DFT results

BaTaO3 (P4/mmm), at 4 GPa
functional: PBE
D(E) averaged from about 0.2 eV below to about 0.2 eV above EF: 0.237 states/eV per atom

Pb3Sn intermetallic (R3m)
functional: r2SCAN+rVV10
D(E) averaged from about 0.2 eV below to about 0.2 eV above EF: 0.222 states/eV per atom
mean carrier speed at the Fermi energy: 7.708 10⁵ m/s

ordered Mg0.5Zn0.5 (Pm-3m)
functional: PBEsol
volume per atom: 17 Å^3/atom

ZrBr2, sheet
functional: PBEsol
E_vac − E_CBM: 3.7 eV

ordered Mg0.25Zn0.75O (P3m1), (0001) biaxial strain, ε = +1.6%
functional: WC
mh* (harmonic average over directions): 0.609 m₀

Ti3Nb2Ru5 (P2/m)
functional: MACE-MPA-0 (machine-learned potential)
formation enthalpy: -0.5 eV per atom

FeRu (P4/nmm), -1.5% biaxial strain in the (001) plane
functional: MACE-MPA-0 (machine-learned potential)
energy difference ΔE with respect to the unstrained lattice: 4.301 meV per atom
average in-plane stress (tensile positive): -3.574 GPa

Al2PAs (R3m)
functional: PBEsol
formation enthalpy: -0.5 eV per atom

Ge3N4 (I-43d), (110) biaxial strain, ε = -2.25%
functional: r2SCAN+D3(BJ)
calculated electronic band gap: 2.3 eV

CaBr2 (calcium bromide) (Pnnm), fixed CaCl2 cell
functional: PBEsol0
calculated electronic band gap: 6.3 eV

ZrNb3O8 (zirconium niobium oxide) (P2/m)
functional: PBEsol
volume per atom: 12 Å^3/atom

Zr3Cu4Ga2 intermetallic (P-62m)
functional: PBEsol
D(E) averaged from about 0.2 eV below to about 0.2 eV above EF: 0.555 states/eV per atom

α-GaN
functional: LDA
GH: 106.0 GPa
Young's modulus (Voigt–Reuss–Hill average): 273.0 GPa
elastic constant C11: 370.1 GPa
elastic constant C12: 156.5 GPa
elastic constant C13: 120.1 GPa
experimental value: shear modulus = 118 GPa, Young's modulus = 308 GPa (single crystal), C11 = 390 GPa (single crystal, 300 K), C12 = 145 GPa (wurtzite, single crystal, bulk), C13 = 106 GPa (wurtzite, single crystal, bulk)

cubic NbN
functional: RPBE
remark: doubtful: it includes the strain energy of another functional's geometry
formation enthalpy: -0.8 eV per atom
experimental value: NbN (phase not stated): formation enthalpy = -56.2 kcal/mol (298 K)

MnCl3 (manganese chloride), atomically thin sheet
functional: LDA+U
magnetic moment: 0.2 Bohr magnetons per atom

MnS2 (manganese sulfide) (Pnnm)
functional: PBEsol
largest single-site spin moment (m_max): 1.058 μ_B
experimental value: MnS2 (Pa-3): ordered moment = 5 μB (for Mn, 4.2 K)

Pd3Ni3GeSi2 (P-6), +2.4% biaxial strain in the (0001) plane
functional: WC
D(E) averaged from about 0.2 eV below to about 0.2 eV above EF: 0.242 states/eV per atom

IrRhCo8 intermetallic (P3m1), (0001) biaxial strain, ε = +0.75%
functional: PBE
length of lattice vector a: 2.606 Å
cell parameter along the c axis: 20.27 Å
crystallographic density Dx: 10.67 g/cm3
avg. NN distance rNN: 2.504 Å
shortest bond length from Ir to its first coordination sphere: 2.606 Å
maximum first-shell bond length around iridium: 2.621 Å

CuAu-I ordered InGaAs2 (P-4m2)
functional: LDA
bulk modulus B: 65 GPa

InBiS2 (indium bismuth sulfide) (P-6m2), at p = 3 GPa
functional: PBEsol
relative change in volume ΔV/V0: -8.428 %

MgSb2O6 (Cmmm)
functional: r²SCAN
effective mass of electrons: 0.28 m₀

Hg2Be2S3Se (P3m1)
functional: PBE
remark: without LO-TO splitting
highest-frequency Γ mode without LO–TO splitting: 601 cm-1

CsCuO2 (cesium copper oxide) (Cmcm), (001) biaxial strain, ε = +0.75%
functional: PBEsol
energy difference ΔE with respect to the unstrained lattice: 0.264 meV per atom
average in-plane stress (tensile positive): 0.466 GPa

ordered W0.25Mo0.75Te2 (Imm2), [001] axis strained uniaxially by +1.2%
functional: PBE
calculated electronic band gap: 0.8 eV